Simulation summary

- Rb2SiS3 in C2/m, Sn substituting for Si, 1 in 6: r²SCAN+D3(BJ)-ATM computed largest spacing between adjacent energy levels near the Fermi level 2.942 eV, computed highest occupied to lowest unoccupied eigenvalue gap 2.942 eV
- ordered In0.6Ga0.4As0.8Sb0.2 in Cm: r²SCAN+SOC (remark: doubtful: it includes the strain energy of another functional's geometry) E_form -0.36 eV per atom
- Ruddlesden-Popper ZrBa2O4: HSE06 hybrid DFT lattice parameter a 4.187 Å, unit-cell edge length c 13.42 Å [experiment: a = 4.205, c = 13.587 Å (diffraction)]
- InPt2Ba2(100) in C2/c, film thickness 10.1 Å: r2SCAN meta-GGA mean NN distance 2.883 Å, geometric slab thickness excluding atomic radii 8.771 Å, shortest interatomic distance d_min 2.719 Å
- Ti2Co3Si in P63/mmc, (10-10) surface, 8.3 Å film: SOGGA density of states N(E) averaged over approximately E_F ± 0.2 eV 1.169 states/eV per atom
- Ag2BaGeSe4 in I222, Sn-on-Ge substitution, 1 of 4 replaced: MACE-MPA-0 (machine-learned potential) energy of substitution -0.11 eV
- Zr3SiC in Cmcm, As-on-Si substitution, x_As = 25%: HSE06 hybrid DFT density of states N(E) averaged over approximately E_F ± 0.4 eV 0.409 states/eV per atom
- Hf2Zr2Zn2In5 in Pm: DFT (PBEsol) incompressibility 102 GPa
- CoZrGe in P4/nmm: DFT (PBEsol) density of states N(E) averaged over approximately E_F ± 0.4 eV 0.747 states/eV per atom
- Mn4Co3CuZn8 in Fmmm: DFT (PBEsol) magnetic moment per atom 0.95 μB/atom
- SnInI3(11-20) in R-3, film thickness 8.0 Å: SCAN (remark: doubtful: it includes the strain energy of another functional's geometry) surface energy 0.09 J/m2
- GaIr2YCa(010) in Imm2, film thickness 8.6 Å: r²SCAN+D3(BJ) computed VBM–CBM gap 0.00 eV
- CaLaNiCu in Amm2, (010) surface, 7.9 Å film: rev-vdW-DF2 density of states N(E) averaged over approximately E_F ± 0.2 eV 0.908 states/eV per atom
- pyrite-type SnO2 in Pa-3: M05-2X computed VBM–CBM gap 6.50 eV [experiment: SnO2 (rutile, P42/mnm): band gap 3.7 eV (0 K)]
- Al2Hf6N in Fm-3m, neutral N vacancy defect, 36-site supercell: DFT (PBEsol) density of states N(E) averaged over approximately E_F ± 0.4 eV 0.739 states/eV per atom
- Au8Ca3Si3 in P-1, neutral Si-on-Au antisite defect (site 4 of 4), 28-site supercell: HSE06 hybrid DFT density of states N(E) averaged over approximately E_F ± 0.4 eV 0.292 states/eV per atom
- PtSe2Br2 in C2/m, sheet, 3 layers: DFT-LDA computed VBM–CBM gap 0.69 eV
- Fe8S4Te3Se in I4mm: PET-OMat-S (machine-learned potential) (remark: doubtful: it includes the strain energy of another functional's geometry) E_form -0.31 eV per atom
- Mo4W5(100) in C2/m, film thickness 4.7 Å: DFT (PBEsol) computed VBM–CBM gap 0.00 eV
- Zn7AuY2 in C222, In-on-Zn substitution (site 2 of 5), 1 of 21 replaced: r²SCAN+rVV10 density of states N(E) averaged over approximately E_F ± 0.4 eV 0.480 states/eV per atom
- Zr2Pt2Ga in C2/c: PET-MAD-S 1.6 (machine-learned potential) mean atomic volume 18.1 A^3/atom
- ScCsGeBr6 in P312: DFT (PBEsol) (remark: doubtful) hole effective mass m_h* harmonically averaged over directions 6.096 m₀
- ordered ZnSn0.75Ge0.25N2 in P1: HSE06 hybrid DFT computed VBM–CBM gap 1.72 eV
- IrAsTe in P213, (001) surface, 15.4 Å film: PET-OMAD-S (machine-learned potential) surface energy 1.15 J/m2
- HfTiNi2Ge4 in P4mm, Ta substituting for Hf, 1 in 4: GAM density of states N(E) averaged over approximately E_F ± 0.4 eV 0.673 states/eV per atom
- In5GaP5As in P3m1: r2SCAN meta-GGA lattice parameter a 4.148 Å, unit-cell edge length c 20.35 Å
- Ag3Te(0001) in P63/mmc, film thickness 9.5 Å: HSE06 hybrid DFT work function φ 4.17 eV
- Sc4TiAl3 in P4/mmm, Hf substituting for Sc, 1 in 16: PBEsol+DMFT long-time d-shell moment in the paramagnet (maximum over sites) 1.937 μ_B, largest equal-time local magnetic moment of any d shell 2.325 μ_B
- Zn3TeS2 in Cmc21: DFT-LDA electron effective mass m* 0.13 m₀
- VTa4S8 in Cm: r2SCAN meta-GGA average distance from V to its 6 nearest neighbors 2.474 Å, average distance from Ta to its 6 nearest neighbors 2.508 Å
- Y6PtZn5 in Cmmm, (010) surface, 22.3 Å film: r2SCAN meta-GGA mean NN distance 2.994 Å, geometric slab thickness excluding atomic radii 20.09 Å, shortest interatomic distance d_min 2.882 Å
- ordered Rb0.5Na0.5HgBr3 in R-3: PBEsol+D3 electron effective mass m* 0.50 m₀